First-principles data

tetragonal HfNb2N in No. 129
functional: PBEsol
bulk modulus K: 210 GPa

monoclinic LiCu2VS3Se in No. 8
functional: MACE-MPA-0 (machine-learned potential)
bulk modulus K: 24 GPa

rhombohedral Ba3Mg3AsN2H3 in No. 146
functional: PBEsol
bulk modulus K: 44 GPa

Ba2SrS3 in Immm
functional: PET-OMAD-S (machine-learned potential)
bulk modulus K: 47 GPa

tetragonal ordered Cd0.2Hg0.8Te in No. 82
functional: PET-OMAD-S (machine-learned potential)
bulk modulus K: 38 GPa

CoCrF6 in R-3
functional: PBEsol
remark: not the ground state
bulk modulus K: 30 GPa

HgZn2SSe2 in P3m1
functional: PBEsol
bulk modulus K: 62 GPa

trigonal Pd2Zn3 in No. 164
functional: PBEsol
bulk modulus K: 123 GPa

β-strontium bromide in No. 225
functional: r2SCAN
bulk modulus K: 31 GPa

tetragonal MoCr8 in No. 139
functional: PET-OMat-S (machine-learned potential)
bulk modulus K: 207 GPa

Ti2As3S in P4mm
functional: MACE-MPA-0 (machine-learned potential)
bulk modulus K: 111 GPa

cubic Mg4Au4AlGa3 in No. 215
functional: HSE06
bulk modulus K: 76 GPa

tetragonal YPt3B in No. 99
functional: PBEsol
bulk modulus K: 203 GPa
lab value: bulk modulus 185 GPa (synchrotron powder XRD in a diamond anvil cell with He)

orthorhombic Hg3ZnSe2Te2 in No. 25
functional: Stillinger-Weber (force field)
bulk modulus K: 50 GPa

CaMgLi in I4mm
functional: HSE06
bulk modulus K: 21 GPa

tetragonal Mg3NbIr4 in No. 123
functional: PBEsol
bulk modulus K: 187 GPa